Computed values

Ba2O2Se2Zr (I4/mmm, No. 139), fixed Sr2ZrO2Se2 cell by DD-RSH-CAM+SOC => theoretical smallest direct gap 2.543 eV
AgTi (R-3m, No. 166) by HSE12s => theoretical band gap 0.0 eV
Co3Ga2In2 (R-3m, No. 166), (10-10) plane strained biaxially by -0.75% by r²SCAN => volume 15 Å³/atom
RbCuCrTe2 (I-4m2) by MS-PBEl => density of states within about 0.2 eV of the Fermi level 0.395 states/eV per atom, spin polarisation near the Fermi level 100 %, largest spin moment on one atom 3.796 μB
Ca2In (Cmcm, No. 63) by GGA-PBEsol => volume 32 Å³/atom [experiment: Ca2In (Pnma): volume 32.53 Å³/atom (diffraction)]
Mg2MoO5 (Cmcm, No. 63), 10 GPa by GLLB-SC => electron effective mass 1.54 m_e
A15 IrNb3 by r²SCAN => lattice constant a 5.147 Å, density 11.47 g/cm³, mean distance to the nearest neighbour 2.649 Å [experiment: a = 5.131 Å (A15, 298 K), density 11.52 g/cm³]
BeHg3Te4 (P-4m2) by GGA-PBEsol => formation energy -0.2 eV/atom
IrPd3Si4Zr2 (P-4m2, No. 115) by SG4 => theoretical band gap 0.0 eV
Li3Pd7 (C2/m, No. 12), fixed Ni7Li3 cell by LDA => theoretical band gap 0.0 eV
CaAs (F-43m) by r2SCAN+D3(BJ) (remark: doubtful: it includes the strain energy of another functional's geometry) => energy relative to the P-62m structure 945.9 meV/atom
AlKSe2 (I4/mcm, No. 140), (001) plane strained biaxially by +1.2% by GGA-PBEsol => electron effective mass 0.22 m_e
FeLiO3 (R-3, No. 148) by PBEsol+DMFT => largest lasting moment of a d shell in the paramagnet 2.803 μB, largest instantaneous moment of a d shell 3.076 μB
FN2Rb2 (C2/m, No. 12), sheared by +2.4% between the [001] and [010] axes by LDA => density of states within about 0.2 eV of the Fermi level 0.436 states/eV per atom, energy relative to the unstrained cell 0.599 meV/atom, shear stress 0.419 GPa
In2GaS (Cmcm) by HSE06 => volume 23 Å³/atom
ordered In2.5Ga0.5Te4 (I-4, No. 82), -1.5% axial strain in the [001] direction by PET-MAD-S 1.6 (machine-learned potential) => volume 33 Å³/atom
As3Ga7NP3 (R3m, No. 160), 1.5 GPa by GGA-PBEsol => volume 20 Å³/atom
Co3MoPt3Ti (P-4m2, No. 115), (001) plane strained biaxially by -1.5% by GGA-PBEsol => density of states within about 0.2 eV of the Fermi level 0.940 states/eV per atom, spin polarisation near the Fermi level -40.13 %, largest spin moment on one atom 1.313 μB, energy relative to the unstrained cell 7.652 meV/atom, mean in-plane stress, positive in tension -6.163 GPa
C2H5O3Re (P21/c), at 3 GPa by r2SCAN+D3(BJ) => electron effective mass 3.26 m_e
BiPd5 (Cmme, No. 67) by WC => density of states within about 0.4 eV of the Fermi level 0.828 states/eV per atom
Pb3Te4Y (Cmmm, No. 65) by GGA-PBEsol => lowest optical phonon at the zone centre (negative if imaginary) 18.89 cm⁻¹
Co2Nb3NiSi3 (P3m1, No. 156), +1% axial strain in the [0001] direction by SevenNet-l3i5 (machine-learned potential) => volume 15 Å³/atom
O2PbV (R-3m, No. 166), parallel spins by LDA => density of states within about 0.4 eV of the Fermi level 0.742 states/eV per atom, spin polarisation near the Fermi level 87.60 %, largest spin moment on one atom 1.342 μB
Cd3O6Y2 (R3m, No. 160), fixed Mg3Y2O6 cell by r²SCAN => mean distance to the nearest neighbour 2.088 Å, mean distance from the Cd site to its 4 nearest neighbours 2.099 Å
C6H11AuCl2S3 (P212121, No. 19), -1% axial strain in the [001] direction by r2SCAN+D3(BJ)-ATM => hole mass (harmonic mean over directions) 4.826 m_e
VReFe4 (F-43m) by GGA-PBEsol => lattice constant a 6.472 Å, density 11.29 g/cm³, mean distance to the nearest neighbour 2.415 Å, shortest distance from Re to its first shell of neighbours 2.684 Å, longest distance from Re to its first shell of neighbours 2.802 Å
Zr2TiPtS8 (P2/m), +2.4% uniaxial strain along [010] by HSE06+D3 => volume 22 Å³/atom
CaCu2S4Ti (I222, No. 23), 3 GPa by PET-OMat-S (machine-learned potential) => volume 19 Å³/atom
CIn4SSe (Imma, No. 74) by PET-MAD-S 1.6 (machine-learned potential) => lowest optical phonon at the zone centre (negative if imaginary) -95.94 cm⁻¹
LaTiFe2Ge2 (P-3m1) by SevenNet-l3i5 (machine-learned potential) (remark: without LO-TO splitting) => highest zone-center phonon 256 cm-1
BrClH4Hg2P2 (Pmm2, No. 25) by DD-r2SCANH => theoretical smallest direct gap 4.371 eV
B3ReU (P63/mmc, No. 194), +2.4% axial strain in the [11-20] direction by MACE-MPA-0 (machine-learned potential) (remark: without LO-TO splitting) => highest zone-center phonon 843 cm-1